MnC5O5I (Cmcm): calculated and measured properties

Volume. Calculations give 17.05 Å³/atom with r2SCAN+U+rVV10. In the lab it is 18.07 Å³/atom (150 K, diffraction).